DFT results

formula; symmetry; functional; result; experiment
CsCl-type ThSe; -; r²SCAN; formation energy -1.55 eV/atom; -
AgOCN; P2_1/m; optB86b-vdW; volume 15.0 Å³/atom; volume 14.89 Å³/atom (diffraction)
fluorite-type LaH2; -; r²SCAN; formation energy -0.74 eV/atom; formation enthalpy -48.3 kcal/mol (298 K)
Th2Cu; I4/mcm; PBE; "density 11.39 g/cm³; energy above competing phases 5 meV/atom; cohesive energy 5.47 eV/atom; states at Fermi level 1.23 per eV per atom"; -